First-principles data

## stannite SnCdCu2S4, substitutional Na on the Sn site (Na_Sn), on 1 of 4 sublattice sites
HSE results
remark: doubtful
net spin moment of the cell: 1 μB

## RuCo2Ni3Al6 (Pmm2)
BLYP results
density of states within about 0.4 eV of the Fermi level: 0.424 states/eV per atom
spin polarisation near the Fermi level: 2.59 %
largest spin moment on one atom: 0.491 μB

## ZnCo3 (R-3m), (10-10) slab, film 5.1 angstroms in thickness
HSEsol results
computed band gap: 0.00 eV

## AlPt5Mg4 (P4/mmm)
LDA results
density of states within about 0.4 eV of the Fermi level: 0.247 states/eV per atom

## MgCa2Se3 (Immm)
vdW-DF3-opt1 results
computed band gap: 2.25 eV

## Ir3Ti5 (P63/mcm), neutral N interstitial (N_i), calculated in a cell of 32 atoms
r²SCAN results
density of states within about 0.4 eV of the Fermi level: 0.974 states/eV per atom

## PtRh2Mg (P4/mmm)
HSE results
density of states within about 0.4 eV of the Fermi level: 0.477 states/eV per atom

## V2WTaS8 (P-6m2), neutral S vacancy (Vac_S) (site 4 of 4), calculated in a cell of 36 atoms
PBEsol+DMFT results
largest lasting moment of a d shell in the paramagnet: 0.573 μB
largest instantaneous moment of a d shell: 1.841 μB

## BaS3 (Aea2), (1 0 0) slab, film 3.4 angstroms in thickness
LDA results
computed band gap: 0.89 eV
measured: BaS3 (P-421m): band gap 2.51 eV (nanostructure, diffuse reflectance)

## RhMnP (Pnma), (0 0 1) slab, film 3.5 angstroms in thickness
r²SCAN results
magnetic moment: 1.51 μB/atom

## ordered Cs0.8K0.2H, thin film exposing the (11-20) face, ca. 9 Å thick, in the ordered crystal's own setting, outermost Cs sites occupied by Li
HSE results
computed smallest direct gap: 3.864 eV

## Ni3PtCo3 (P63/m), (10-10) slab, film 11.5 angstroms in thickness
r²SCAN results
magnetic moment: 1.25 μB/atom

## Zn2HgS2Se (P3m1)
PET-MAD-S 1.6+D3(BJ) (machine-learned potential) results
elastic constant C44: 18.86 GPa
Poisson's ratio (Hill average): 0.346
longitudinal speed of sound in a polycrystal: 4.001 km/s
transverse speed of sound in a polycrystal: 1.944 km/s
elastic Debye temperature: 230.9 K

## HgCu2GeS2Se2 (C2), substitutional Te on the Se site (Te_Se), on 1 of 8 sublattice sites
HSE results
computed widest gap near the Fermi level: 0.804 eV
computed gap between filled and empty levels: 0.804 eV

## Zn2SnCaO4 (Pmm2)
HSE results
formation energy: -1.71 eV/atom

## SnIn9Mg2 (P4/mmm), neutral In vacancy (V_In) (site 4 of 4), calculated in a cell of 24 atoms
HSE results
density of states within about 0.4 eV of the Fermi level: 0.400 states/eV per atom

## CuSiO3 (Pmma), substitutional Ca on the Cu site (Ca_Cu), on 1 of 8 sublattice sites
r2SCAN+rVV10 results
remark: not the ground state
substitution energy: -4.87 eV

## FeF2 (C2/m), (1 1 0) slab, film 9.2 angstroms in thickness
r²SCAN results
remark: not the ground state
electron affinity: 3.93 eV

## PtNi6Zn2 (C2/m), (100) surface, 11.3 Å film
r²SCAN results
work function: 4.30 eV

## WTi2 (P21/m), (0 1 0) slab, film 4.5 angstroms in thickness
SevenNet-0 (machine-learned potential) results
surface energy: 2.17 J/m2

## AuCuV10 (C2/m)
HISS+SOC results
computed band gap: 0.00 eV

## Pt2MgSrSi2 (P-3m1), neutral Si vacancy (V_Si), calculated in a cell of 54 atoms
GGA-PBEsol results
density of states within about 0.4 eV of the Fermi level: 0.401 states/eV per atom

## Zr2PS2 (R-3m), substitutional Cl on the S site (Cl_S), on 1 of 14 sublattice sites
HSE06+D3(BJ) results
substitution energy: -0.23 eV

## famatinite-type Cu3AsSe4
r²SCAN results
density of states within about 0.4 eV of the Fermi level: 0.347 states/eV per atom

## wurtzstannite ZnCu2GeS4, substitutional vanadium on the Cu site, on 1 of 8 sublattice sites
HSE results
computed widest gap near the Fermi level: 0.703 eV
computed gap between filled and empty levels: 0.443 eV
net spin moment of the cell: 4 μB
largest spin moment on one atom: 2.703 μB
measured: undoped ZnCu2GeS4 (orthorhombic, Pmn21): band gap 2.1 eV

## double perovskite HfLa2MgO6
GGA-PBEsol results
formation energy: -3.40 eV/atom

## V3SiC (Pnma), (0 0 1) slab, film 16.7 angstroms in thickness
HSE results
work function: 4.23 eV

## TaWMoSi6 (I4mm), neutral Ta-on-W antisite, 36-atom cell
r²SCAN results
mean outward shift of the defect site's first shell of neighbours: 0.017 Å
largest shift of a host atom: 0.023 Å

## La2NBi (P4/nmm), (1 0 0) slab, film 11.9 angstroms in thickness
GGA-PBEsol results
surface energy: 0.90 J/m2

## ordered TiSi0.5Ge1.5 (C222), substitutional Al on the Si site (Al_Si), on 1 of 6 sublattice sites
LDA results
density of states within about 0.4 eV of the Fermi level: 0.420 states/eV per atom

## Y3AsSb2 (Fmmm)
HSE results
elastic Debye temperature: 300.2 K

## Ba2SrCaSeS3 (Pm)
r²SCAN results
volume: 29.9 Å³/atom